hybrid DFT (HSE06) predicts that BeAg2GeO4 in I-4 has a mean electron mass of 0.34 electron masses.

DFT (PBEsol) predicts that RuNi3Al4 in P4/mmm has a volume of 12.1 Å³ per atom.

DFT-LDA gives PtGaGe in F-43m (with the lattice vectors of CoGaGe) a density of states within about 0.2 eV of the Fermi level of 0.283 states/eV per atom and a mean Fermi velocity of 10.20 10⁵ m/s.

SevenNet-l3i5 (machine-learned potential) predicts that Cs3CuF6 in P-1 (at 6 GPa) (remark: doubtful) has a volume of 18.5 Å³ per atom.

AM05 gives NaAuTe in F-43m a longitudinal speed of sound in a polycrystal of 3.035 km/s, a transverse speed of sound in a polycrystal of 1.447 km/s and an elastic Debye temperature of 163.7 K.

DFT (r2SCAN) predicts that wurtzite BAs (under 12 GPa pressure) has a lowest optical phonon at the zone centre (negative if imaginary) of 136.4 cm⁻¹, a mean lattice thermal conductivity at 300 K of 1187 W/(m K), a lattice thermal conductivity across the c axis at 300 K of 1265 W/(m K), a lattice thermal conductivity along the c axis at 300 K of 1030 W/(m K) and a mean lattice thermal conductivity at 300 K with a single isotope of each element of 1366 W/(m K). Measurements on BAs (zincblende, F-43m) at ambient pressure find a thermal conductivity of 1200 W/(m K) (single crystal, two-step CVT growth) and a thermal conductivity of 11.4 W/(cm K).

DFT (r2SCAN) gives BeZnTe2 in Pmn21 (+1.2% [001] uniaxial strain) an energy relative to the unstrained cell of 0.691 meV/atom and a uniaxial stress, positive in tension of 0.730 GPa.

DFT (r2SCAN) predicts that C15 NbCr2 in Fd-3m (+1.2% uniaxial strain along [110]) has a calculated band gap of 0.00 eV.

DFT (PBEsol) predicts that anatase TiO2 in I41/amd (+1.6% [001] uniaxial strain) (remark: without LO-TO splitting) has a top optical phonon of 625 cm⁻¹. When unstrained TiO2 (anatase, I41/amd) is measured, the highest zone-centre phonon is 639 cm⁻¹ (powder, Raman).

DFT (r2SCAN) predicts that Zr3MoCu2 in P4/mmm has a volume of 17.8 Å³ per atom.

HSEsol predicts that K2AuBrCl3 in Amm2 (remark: doubtful: a missing or small moment may come from starting with too little spin, or none) has a calculated band gap of 0.00 eV.

DFT (PBEsol) gives Fe2IrZn in P4/mmm a density of states within about 0.2 eV of the Fermi level of 0.666 states/eV per atom, a mean Fermi velocity of 3.912 10⁵ m/s, a spin polarisation near the Fermi level of -19.53 %, a shear modulus (Hill average) of 82.80 GPa, a Young's modulus (Hill average) of 219.2 GPa and an elastic constant C11 of 260.5 GPa.